Zn2PN3 in Cmc21 by r2SCAN with independent particles and HSE06's gap, at 589 nm → optical birefringence at λ = 589 nm (provided ħω is below the direct bandgap) 0.006, refractive index n at 589 nm (below the direct band gap) 2.18
MnCuSb2 in P-3m1, (11-22) surface by DFT-r2SCAN → work function Φ 4.57 eV
tetragonal Ga2SiSe in I-42d by r2SCANh (remark: without LO-TO splitting) → highest-frequency Γ mode without LO–TO splitting 418 1/cm
Sc4Ag3Ga in Im-3m by DFT-r2SCAN → magnetic moment 0.00 μ_B/atom
double perovskite Ca2FeMoO6 by DFT-r2SCAN → volume per atom 11.4 Å³ per atom; vs experiment: volume 11.52 Å³/atom (diffraction)
tetragonal MnAl2Si (manganese aluminum silicide) in P42/mnm, gap: own, wavelength: 365, period: 100, width: 30, height: 150 by Meep, on r2SCAN with the gap of VASP's r2SCAN → polarization extinction ratio (PER) of the wire grid at 365 nm 51.7 dB, wire grid polarizer transmission (365 nm) 59 %
HfZrO4 in P21 by DFT-HSE06 → calculated direct band gap 5.85 eV, calculated energy gap including spin-orbit interaction 5.68 eV
rhombohedral Ca2Pd3Au intermetallic in R-3m by DFT-r2SCAN → shear elastic modulus 41 GPa, Young's modulus 109 GPa
trigonal MoTeSe in P-3m1 by DFT-HSE06 → calculated direct band gap 1.65 eV, calculated energy gap including spin-orbit interaction 0.88 eV
BaAl4O7 in Pnma, temperature: 300 by DFT-HSE06 → four-phonon scattering fraction for heat-carrying phonons at 300 K (BTE, HSE06) 10.4 %, mean free path above which phonons carry half of the heat at 300 K (Boltzmann transport, HSE06) 2.5 nm
orthorhombic Rb2TaF7 (rubidium tantalum fluoride) in Pmmn by DFT-r2SCAN → calculated direct band gap 6.35 eV
cubic V6GeSi (111) in Pm-3 by DFT-r2SCAN → surface energy σ 2.48 J/m^2
HP-LaPtSn by DFT-PBEsol → volume per atom 23.1 Å³ per atom; vs experiment: LaPtSn (Pnma): volume 23.63 Å³/atom (diffraction)
monoclinic InAsTe3 in P21/m by Boltzmann equation in r2SCAN+rVV10 (remark: without scattering by electrons) → ratio of the largest to the smallest principal lattice thermal conductivity at 300 K in r2SCAN with van der Waals interactions 3.37, lowest directional κL at 300 K (r2SCAN+vdW) 0.48 W/mK, average lattice thermal conductivity at 300 K from the Boltzmann transport equation with r2SCAN 1.11 W/mK
Ba2MgH6 in P-3m1 by an independent-particle absorption spectrum (r2SCAN, shifted to HSE06's gap) → calculated absorption onset relative to the band gap 0.16 eV, birefringence at a wavelength of 589 nm 0.037, refractive index at 589 nm 2.13
YCuSn2 in P4/nmm by DFT-r2SCAN → E_form -0.48 eV atom⁻¹
monoclinic HfV2O6 (hafnium vanadium oxide) in C2/m by a symmetry test for piezoelectricity → maximum thickness-extensional electromechanical coupling k_t² 0.0 %, maximum longitudinal piezoelectric strain coefficient 0.0 pC/N, absolute c-axis piezoelectric strain coefficient d33 0.0 pC/N, maximum longitudinal piezoelectric stress coefficient 0.00 C m⁻², maximum effective transverse piezoelectric coefficient e31,f 0.00 C m⁻², largest g33 over all crystal orientations 0.0 mV m/N
Zr2TaC2 in C2/c by Eliashberg theory (on r2SCAN's linear response, with PBEsol's spin-orbit correction) → electronic heat capacity coefficient calculated with r2SCAN, after any correction for spin-orbit interaction 5.07 mJ/(mol K²), anisotropic Eliashberg Tc with the r2SCAN functional (incl. SOC correction, if any) 0.2 K, dimensionless e-ph coupling constant 0.34, isotropic Eliashberg Tc 0.1 K, intrinsic London penetration depth from r²SCAN, with any correction for spin-orbit coupling 64 nm, ξ_clean (r²SCAN, incl. spin-orbit coupling correction, if any) 4336 nm
monoclinic Pd13Te2 (palladium telluride) in C2/m, (021) facet by DFT-r2SCAN → surface energy σ 1.30 J/m^2
monoclinic Ca2VN3 (calcium vanadium nitride) in C2/c, (010) facet by DFT-r2SCAN → ionization potential (IP) 2.73 eV
monoclinic V5O12 (vanadium oxide) in P21/c by r2SCAN+U → E_form -2.30 eV atom⁻¹
tetragonal CdBeSe2 (cadmium beryllium selenide) in I-42d, (102) facet by DFT-r2SCAN → surface energy σ 0.42 J/m^2
trigonal Ca4Sb2O9 in P-3c1 by Boltzmann equation in r2SCAN → relative coherence contribution to the lattice thermal conductivity at 300 K (BTE, r2SCAN) 8.06 %, max-to-min anisotropy ratio of the phonon thermal conductivity at 300 K from r²SCAN BTE calculations 1.01, lattice thermal conductivity along the least conductive direction at 300 K (BTE, r2SCAN) 5.57 W/mK, mean fractional phonon linewidth at T = 300 K from r²SCAN Boltzmann transport calculations 1.72 %, average lattice thermal conductivity at 300 K from the Boltzmann transport equation with r2SCAN 5.62 W/mK, r²SCAN κl,avg at T = 300 K and grain size d = 20 nm 2.33 W/mK
HgAs2O6 in P-31m by DFT-r2SCAN → D_calc 7.15 g/cm3, E_hull (compound itself excluded from the hull) -60 meV atom⁻¹, E_coh per atom 3.69 eV atom⁻¹
monoclinic Ag2CdSiTe3S in Cm by r2SCAN+rVV10 → E_form -0.26 eV atom⁻¹
cubic MgHg3S4 (magnesium mercury sulfide) in P-43m by r2SCAN+rVV10 → D_calc 6.32 g/cm3, E_hull (compound itself excluded from the hull) 54 meV atom⁻¹, E_coh per atom 2.60 eV atom⁻¹
triclinic CaLa4Mo2O12 (calcium lanthanum molybdenum oxide) in P-1 by r2SCAN+U → magnetic moment 0.00 μ_B/atom
patrónite (VS4) by r2SCAN+rVV10 → Λ50 at 300 K (phonon BTE, r2SCAN) 36.9 nm, four-phonon (4ph) share of scattering among the phonons responsible for heat transport at 300 K from the Peierls–Boltzmann equation in r2SCAN 11.0 %
orthorhombic Zr2B3 (zirconium boride) in Cmcm by anisotropic Eliashberg theory in r2SCAN → anisotropic Eliashberg Tc with the r2SCAN functional (incl. SOC correction, if any) 0.2 K
hexagonal Ta3GaC2 (tantalum gallium carbide) in P63/mmc by DFT-r2SCAN → calculated band gap 0.00 eV
tetragonal WMo2O6 (tungsten molybdenum oxide) in P42/mnm by r2SCAN+U → shear elastic modulus 79 GPa, Young's modulus 210 GPa
monoclinic CrP3O9 in Cc by r2SCAN+U (remark: the magnetic order is undecided) → highest magnetic moment on any atom 2.43 Bohr magnetons, Js 0.22 T, energetic preference for ferromagnetism over the lowest-lying alternative ordering -1 meV per magnetic atom